Calculated properties

| formula | symmetry | system | measured | method | remark | result |
|---|---|---|---|---|---|---|
| yttrium orthoniobate | #65 | - | YNbO4 (M fergusonite (monoclinic), C2/c): highest zone-centre phonon 832 cm⁻¹ (Raman-active modes only, Raman spectroscopy) | DFT (LDA) | without LO-TO splitting | top optical phonon 807 cm⁻¹ |
| HfZr₂N₃ | #164 | -3% biaxial strain in the (0001) plane | - | RPBE | - | density of states within about 0.2 eV of the Fermi level 0.284 states/eV per atom |
| MgVO₃ | #63 | - | - | DFT-PBEsol | - | net moment 0.20 μB per atom |
| NaNbS₃ | #161 | - | - | DFT-PBEsol | doubtful | mean electronic relative permittivity 15.10; long-wavelength refractive index (mean over directions) 3.886 |
| Ta₄CN | #157 | - | - | PBE+rVV10L | doubtful: it includes the strain energy of another functional's geometry | energy of formation -0.80 eV per atom |
| Rb2PdCl6 | Fm-3m | on the lattice of Cs2PdCl6 | - | DFT-r2SCAN | doubtful | hole mass (harmonic mean over directions) 2.445 m_e |
| CdHgZnS₃ | #156 | +1% biaxial strain in the (0001) plane | - | Stillinger-Weber (force field) | - | energy relative to the unstrained cell 1.995 meV/atom; mean in-plane stress, positive in tension 1.357 GPa |
| Ta₂S₅ | #59 | - | - | DFT-PBEsol | - | elastic Debye temperature 164.6 K |
| cubic BZO | - | +1% uniaxial strain along [111] | unstrained BaZrO3 (Pm-3m): volume 14.73 Å³/atom (diffraction) | MACE-MPA-0 (machine-learned potential) | - | volume 15.5 Å³ per atom |
| HfTiRu₂O₈ | #10 | +2.4% uniaxial strain along [100] | - | DFT-r2SCAN | - | longest distance from Ti to its first shell of neighbours 2.000 Å; mean transverse strain -0.961 % |
| Sr3Ru2O7 | I4/mmm | - | - | SevenNet-0 (machine-learned potential) | - | energy of formation -1.97 eV per atom |
| CuNi₂O₄ | #227 | -0.8% biaxial strain in the (001) plane | - | PW91 | doubtful | density of states within about 0.4 eV of the Fermi level 0.548 states/eV per atom |
| Ta₄NbHfC₄ | #12 | - | - | DFT-PBE | - | energy of formation -0.73 eV per atom |
| PtAgRu₄ | #123 | - | - | DFT-PBE | - | energy of formation 1.29 eV per atom |
| Al₃N₂Sb | #156 | - | - | DFT (LDA) | - | energy of formation -0.95 eV per atom |
| Sn₃CGe₂ | #119 | - | - | DFT-PBEsol | - | density 5.976 g/cm³; mean distance to the nearest neighbour 2.450 Å; lattice constant a 4.048 Å; lattice constant c 17.41 Å; mean distance from the Sn site to its first shell of neighbours 2.450 Å |